DFT results

We ran PBEsol on the (100) face of Pb3S2Se (C2/m) (19.3 Å thick layer) and found that its computed minimum direct band gap is 0.409 eV.
We ran r²SCAN+rVV10 on a two-dimensional (2D) nanosheet of H4CdZnO4 (P2/m) (N = 2 layers) and found that its computed minimum direct band gap is 2.705 eV.
When the (11-20) face of KO3Br (R3m) (11.8 Å thick layer) is calculated with r2SCAN, the computed minimum direct band gap is 4.575 eV.
We ran r²SCAN+D3(BJ) on a two-dimensional (2D) nanosheet of Sb2Se2Te (R3m) (N = 3 layers) and found that its computed minimum direct band gap is 0.164 eV.
We ran PBE+D3 on a slab cut parallel to the (100) plane of Ga4AlP5 (approx. thickness: 9 Å, orientation: {310} (parent cubic basis), substitution: B for outermost Ga) and found that its computed minimum direct band gap is 0.958 eV.
When a slab cut parallel to the (110) plane of CdO (film thickness ~9 Å) is calculated with HSE06@PBE, the computed minimum direct band gap is 1.391 eV.
When the (010) face of In3PAsSb (Imm2) (6.6 Å thick layer) is calculated with HSE06, the computed minimum direct band gap is 1.260 eV.
We ran HSE06@PBE on the (100) face of CdZn2S3 (I-4m2) (5.9 Å thick layer) and found that its computed minimum direct band gap is 2.967 eV.
We ran PBE+D3 on a two-dimensional (2D) nanosheet of BiSb3Te6 (Cm) (1L) and found that its computed minimum direct band gap is 0.982 eV. As measured, bulk BiSb3Te6 (alloy, R-3m) has a band gap of 0.17 eV (FTIR absorption edge).
We ran LDA on SnSi3C4 (P3m1) and found that its computed minimum direct band gap is 2.630 eV.
When a two-dimensional (2D) nanosheet of Bi3SbTe6 (Pm) (1L) is calculated with LDA, the computed minimum direct band gap is 1.030 eV.
We ran WC on a two-dimensional (2D) nanosheet of SnPtS4 (P2/m) (N = 2 layers) and found that its computed minimum direct band gap is 1.387 eV.